First-principles data

## O8Si2V3 in Cmce, #64
HSE06 results
calculated bandgap: 1.77 eV

## Ca2PbSnTe4 in R-3m, #166
HSE06 results
calculated bandgap: 1.74 eV

## Cu4MnSe4 in I-42m, #121
HSE06 results
calculated bandgap: 0.00 eV

## 3C-aluminium nitride
HSE06 results
calculated bandgap: 4.56 eV
experimental value: band gap 5.34 eV (zinc blende, indirect)

## K3Cu3P2 in R-3m
HSE06 results
calculated bandgap: 2.09 eV

## LiSTl in P4/nmm, #129
HSE06 results
calculated bandgap: 1.60 eV

## AlLa3MgO8Sr in Amm2, #38
HSE06 results
calculated bandgap: 4.17 eV

## AsPZn in I2_12_12_1, #24
r²SCANh results
calculated bandgap: 1.40 eV

## ordered Hg0.75Cd0.25S in P-43m, #215
r²SCAN+rVV10 results
calculated bandgap: 0.19 eV

## LiOH·H2O in C2/m, #12
HSE06 results
calculated bandgap: 6.59 eV

## GaHf2Sb3 in P-4m2, #115
HSE06 with spin-orbit coupling results
calculated bandgap: 0.00 eV

## sodium tetrahydroaluminate in I4_1/a, #88
HSE06 results
calculated bandgap: 5.78 eV

## Br2Ca2Se in P-3m1, #164
HSE06 results
calculated bandgap: 4.30 eV

## Bi2(TeO4)(TeO3)2 in C2/c
HSE06 results
calculated bandgap: 4.16 eV

## H8K2Mg3 in C2/m, #12
HSE06 results
calculated bandgap: 4.41 eV

## MgHfO3 in R-3
HSE06 results
calculated bandgap: 6.76 eV

## Ca2O8Se3 in P-1, #2
HSE06 results
calculated bandgap: 4.92 eV

## BCo4Y in P6/mmm, #191
r2SCAN results
calculated bandgap: 0.00 eV

## CdCuGaS3 in Cm, #8
DD-r²SCANH with spin-orbit coupling results
calculated bandgap: 1.52 eV

## Br4GeSr4 in C2/m, #12
HSE06 results
calculated bandgap: 0.92 eV

## Hf2In3Zr3 in P6_3/mcm, #193
r2SCAN results
calculated bandgap: 0.00 eV

## Co2In4MgZr4 in P2/m, #10, spin polarization neglected
r2SCAN results
calculated bandgap: 0.00 eV

## monoclinic Cu2S3Si
HSE06 results
calculated bandgap: 2.46 eV
experimental value: band gap 2.56 eV (powder)

## beta1-NiZn in P4/mmm
r2SCAN results
calculated bandgap: 0.00 eV

## spinel CdIn2O4 in Fd-3m
HSE06 results
calculated bandgap: 2.53 eV

## FeH4Y in Cmcm, #63
HSE06 results
calculated bandgap: 0.14 eV

## C2H6S2 in P2_1/c, #14
r²SCAN+D4 results
calculated bandgap: 3.64 eV

## B6P in R-3m
HSE06 results
calculated bandgap: 3.22 eV
experimental value: band gap 3.3 eV (300 K, indirect)

## BaLaF5 in C2/c
HSE06 results
calculated bandgap: 9.31 eV

## Fe(C4H8O2)Cl2·2H2O in P2_1/c, #14
HSE06 results
calculated bandgap: 4.10 eV

## BaCoO2 in P3121
HSE06 results
calculated bandgap: 2.61 eV

## ordered Hg0.125Cd0.875Te in F-43m, #216
GW (G0W0 from r²SCAN) results
calculated bandgap: 1.45 eV